Calculated properties

According to HSEsol, Fe7Pd (Im-3m) has a theoretical band gap of 0.00 eV. At the hybrid DFT (HSE06) level, GeLuS (P4/nmm) shows a theoretical band gap of 0.00 eV. At the HISS level, MoNiTi2 (Cmmm) shows a theoretical band gap of 0.00 eV. At the DFT (LDA) level, BaO3Pb (R-3) shows a theoretical band gap of 1.39 eV. At the hybrid DFT (HSE06) level, BiIn4Sb2Se (I-42m) ((100) plane strained biaxially by +1%) shows a theoretical band gap of 0.00 eV. At the hybrid DFT (HSE06) level, HfO4Sn (Pmmm) shows a theoretical band gap of 3.79 eV. According to hybrid DFT (HSE06), AlIn3N3P (P3m1) has a theoretical band gap of 0.00 eV. According to PBE0-1/3, O4PtSr2 (Cmmm) has a theoretical band gap of 4.23 eV. According to M05-2X, Al2BGaP4 (R3m) ((0001) plane strained biaxially by +2.4%) has a theoretical band gap of 3.77 eV. According to LDA+U, SrCu2O2 (I41/amd) has a theoretical band gap of 2.39 eV. Experiment gives it a band gap of 3.3 eV. At the DFT (r2SCAN) level, YInGa (P3m1) (on the lattice of LaInGa) shows a theoretical band gap of 0.00 eV. At the hybrid DFT (HSE06) level, Al2O7Si2 (C2/m) shows a theoretical band gap of 7.35 eV. At the hybrid DFT (HSE06) level, Sc4Se3Si (I4/mmm) (+1% strain applied along the [100] axis) shows a theoretical band gap of 0.00 eV. At the rVV10 level, Br2PdSe6 (P-1) shows a theoretical band gap of 0.56 eV. According to DFT (LDA), beta-NaFeO2-type MgN2Si (+2.4% strain applied along the [100] axis) has a theoretical band gap of 4.02 eV. Measurements on unstrained MgN2Si (wurtzite-type superstructure, orthorhombic, Pna21) find a band gap of 5.6 eV (powder, X-ray absorption and emission spectroscopy). At the TASK level, Ba2SrB2O6 (R-3m) shows a theoretical band gap of 6.17 eV.